Computed values

In experiments on CoTi (Pm-3m), the bulk modulus is 154 GPa.
Q: What does r²SCAN+rVV10 give for B2 CoTi in Pm-3m?
A: The incompressibility is 165 GPa.

Experiment gives Pd (Fm-3m) a bulk modulus of 193.1 GPa (fcc, 298 K, derived from single-crystal elastic constants).
Task: estimate the DFT-PBEsol result for cubic Pd in Fm-3m.
Answer: incompressibility 205 GPa

Task: estimate the SevenNet-0 (machine-learned potential) result for tetragonal Ba2CuTeO6 in I4/mmm.
Answer: incompressibility 97 GPa

Q: What does DFT-PBEsol give for hexagonal Cs2Pt in P63/mmc?
A: The incompressibility is 18 GPa.

Experiment gives CdS (P63mc) a bulk modulus of 60.7 GPa.
Task: estimate the DFT-r2SCAN result for rocksalt CdS.
Answer: incompressibility 83 GPa

Task: estimate the SevenNet-0 (machine-learned potential) result for AuCu3-type ThSn3.
Answer: incompressibility 60 GPa

Task: estimate the EAM (force field) result for cubic ZrNi3 in Pm-3m.
Answer: incompressibility 134 GPa

Q: What does PET-OMAD-S (machine-learned potential) give for cubic Ag3Sn in Pm-3m (lattice parameters set to Pt3Sn values)?
A: The incompressibility is 184 GPa.

Q: What does PET-OMat-S (machine-learned potential) give for orthorhombic Pd3Cu in Cmmm?
A: The incompressibility is 161 GPa.

Q: What does MACE-MPA-0 (machine-learned potential) give for hexagonal Sc2GaAlO6 in P-6m2?
A: The incompressibility is 176 GPa.

Q: What does DFT-PBE give for CsCl-type CaHg?
A: The incompressibility is 36 GPa.

Q: What does PET-OMat-S (machine-learned potential) give for cubic Ti4C3N in Pm-3m?
A: The incompressibility is 251 GPa.